Simulation summary

With HSE06@PBE, we obtain for Mg2SO [P4/mmm] (+1% (001) biaxial strain) a computed band gap of 4.6 eV. Calculations on 51R-SiC [R3m] (-0.8% biaxial strain in the (0001) plane) with GGA-PBE yield a computed band gap of 2.0 eV. Experimentally, unstrained SiC (6H, P63mc) has a band gap of 2.86 eV (298 K, indirect). Calculations on CuNi2Co2 [R3m] (-0.75% (0001) biaxial strain) with DFT-LDA yield a computed band gap of 0.0 eV. With r²SCAN, we obtain for NbZrSr2O6 [P4/mmm] (pressure: 9 GPa) a computed band gap of 0.0 eV. With GW (G₀W₀@PBE), we obtain for rutile SnO2 [P42/mnm] a computed band gap of 2.5 eV. In experiments on SnO2 (P42/mnm), the band gap is 3.7 eV (rutile, 0 K). With PBE+D3, we obtain for Na5InGe2 [P21/m] a computed band gap of 0.0 eV. With r2SCAN+rVV10, we obtain for ordered ZrTa0.5Nb0.5N2 [Pmm2] (-1% (001) biaxial strain) a computed band gap of 0.0 eV. With optB86b-vdW, we obtain for ordered Ta0.5Nb0.5AsP [Cm] (+3% [001] uniaxial strain) a computed band gap of 0.0 eV. With r²SCAN, we obtain for Al3NiW [I4mm] a computed band gap of 0.0 eV. With r²SCAN, we obtain for InAgSeS [I212121] (in the AgGaSeS lattice) a computed band gap of 0.9 eV. Calculations on Cu2BaSe2 [I4/mmm] with PBE+D3 yield a computed band gap of 0.4 eV. Measurements on Cu2BaSe2 (Pnma) find a band gap of 1.8 eV (powder, 295 K, diffuse reflectance). With GW (G₀W₀@PBE), we obtain for zinc-blende HfC (remark: doubtful: the step to a band edge, which was taken from another method's bands, may not hold here) a computed band gap of 0.6 eV.